Computed values

At the HSEsol level, calcite calcium carbonate (R-3c, No. 167) shows an a of 4.968 Å and a c-axis length of 16.873 Å. Experiment gives it a = 4.99, c = 17.06 Å (calcite).

According to r2SCANh, orthorhombic lithium gallium diselenide (with r2SCAN cell and atomic positions) has a computed band gap of 3.3 eV. In experiments on it, the band gap is 3.65 eV (single crystal, 298 K).

At the PET-OMATPES (a learned potential that was trained on r2SCAN), at its own relaxed structure and not DFT's level, Au<sub>2</sub>V (Cmcm, No. 63) (remark: in space group I4/mmm) shows a volume per atom of 17 Å3/atom. Measurements on it find a volume of 15.93 Å³/atom (diffraction).

According to LAK, MnAl2O4 spinel (Fd-3m) has an elastic stiffness c33 of 279 GPa, an elastic stiffness c44 of 119 GPa and an elastic stiffness c66 of 119 GPa. Measurements on MnAl2O4 (Fd-3m) find a C44 of 124.9 GPa (single crystal, Brillouin scattering).

At the vdW-DF3-opt2 level, perite (BiClO<sub>2</sub>Pb) shows a volume per atom of 20 Å3/atom. In the lab, BiClO2Pb (Cmcm) shows a volume of 19.49 Å³/atom (diffraction).

According to revTPSS, C15 TaV<sub>2</sub> has an isotropic modulus of rigidity of 39.2 GPa, a polycrystalline Young's modulus E of 111 GPa, an isotropic Poisson's ratio of 0.413, an elastic stiffness c11 of 278 GPa, an elastic stiffness c12 of 181 GPa and an elastic stiffness c13 of 181 GPa. As measured, it has a shear modulus of 47.8 GPa (10 K, resonant ultrasound spectroscopy) and a Poisson's ratio of 0.375 (300 K, resonant ultrasound spectroscopy). As measured, TaV2 (alloy, Im-3m) has a Young's modulus of 143.8 GPa (295 K, resonant ultrasound spectroscopy).

According to PBE+D3, CdSiP2 (I-42d) (remark: without LO-TO splitting) has a highest phonon wavenumber at q = 0 (without LO–TO splitting) of 484 1/cm.

According to HSE06+D3, sanmartinite (zinc tungsten oxide) has a static relative permittivity of 17. Experimentally, it has a static permittivity of 16.6.

At the LAK level, orthorhombic lanthanum gallium oxide shows a ΔE<sub>f</sub> of -3.0 eV/atom.

At the PBE0, Reuss's bound, as under hydrostatic pressure level, tetragonal zircon bismuth vanadium tetraoxide (I4<sub>1</sub>/amd, No. 141) shows a bulk modulus B of 118 GPa. When BiVO4 (C2/c) is measured, the bulk modulus is 150 GPa.

According to r2SCAN0, Ba<sub>3</sub>GeS<sub>5</sub> (Pnma, No. 62) (geometry: r2SCAN-rVV10) has a computed band gap of 4.1 eV. Experimentally, it has a band gap of 3.0 eV (orthorhombic, single crystal).

At the optB86b-vdW level, corundum-type dititanium trioxide (R-3c, No. 167) shows an isotropic modulus of rigidity of 88.8 GPa, a polycrystalline Young's modulus E of 235 GPa, an isotropic Poisson's ratio of 0.326, an elastic stiffness c11 of 345 GPa, an elastic stiffness c12 of 170 GPa and an elastic stiffness c13 of 171 GPa. Experimentally, it has a shear modulus of 94.5 GPa and a Poisson's ratio of 0.303 (α-Al2O3 type, 300 K, Hill average of single-crystal constants, ultrasonic pulse).

According to revPBE+D3, B<sub>2</sub>Co<sub>3</sub>Y (P6/mmm, No. 191) has a ΔE<sub>f</sub> of -0.6 eV/atom.

According to rev-vdW-DF2, Mn2SiO4 (Pnma) has a ΔE<sub>f</sub> of -2.1 eV/atom. Experimentally, it has a formation enthalpy of -1730.9 kJ/mol (orthorhombic, 298 K).

According to r2SCAN with independent particles and G0W0's gap, at long wavelengths, rutile MgF2 (P42/mnm) (on the r2SCAN structure) has a refractive index n of 1.33 and a linear birefringence of 0.0108. In the lab, it shows a refractive index of 1.34 (polycrystal, at 5000 nm) and a size of the birefringence of 0.012 (single crystal, at 589.3 nm).

According to LDA, tantalum(III) chloride (TaCl<sub>3</sub>) (C2/m, No. 12) has a ΔE<sub>f</sub> of -1.4 eV/atom. As measured, TaCl3 (phase not stated) has a formation enthalpy of -581.6 kJ/mol (298 K).

According to HISS, CuRb<sub>2</sub>S<sub>4</sub>V (Fddd, No. 70) (geometry: r2SCAN-rVV10) has a computed band gap of 2.7 eV.

According to revPBE+D3, B20 iron monogermanide (P2<sub>1</sub>3, No. 198) has a ΔE<sub>f</sub> of -0.2 eV/atom.

At the HSE06, corrected for spin-orbit coupling level, potassium lead chloride (KPb<sub>2</sub>Cl<sub>5</sub>) (P2<sub>1</sub>/c, No. 14) (remark: it relaxed far from the starting structure) shows a computed E<sub>g</sub> (direct) of 4.11 eV. When KPb2Cl5 (P21/c) is measured, the band gap is 4.79 eV (monoclinic).

According to optB86b-vdW, skutterudite cobalt triarsenide has an elastic stiffness c33 of 255 GPa, an elastic stiffness c44 of 79.2 GPa and an elastic stiffness c66 of 79.2 GPa.

According to GGA-PBEsol, defect chalcopyrite CdIn2Te4 (I-4) has a ΔE<sub>f</sub> of -0.3 eV/atom.

At the optB86b-vdW level, Bi2Ge3O9 (P63/m) shows an a of 6.984 Å and a c-axis length of 9.953 Å. When it is measured, a = 7.006, c = 9.786 Å (diffraction).

According to vdW-DF3-opt2, eskolaite (chromium sesquioxide) has an elastic stiffness c33 of 338 GPa, an elastic stiffness c44 of 148 GPa and an elastic stiffness c66 of 87.0 GPa. Measurements on it find a C33 of 362 GPa (single crystal) and a C44 of 159 GPa (eskolaite, 298 K).

According to AM05, chalcopyrite CuInS2 (I-42d) (remark: without LO-TO splitting) has a highest phonon wavenumber at q = 0 (without LO–TO splitting) of 316 1/cm. When it is measured, the highest zone-centre phonon is 328 cm⁻¹ (infrared spectroscopy).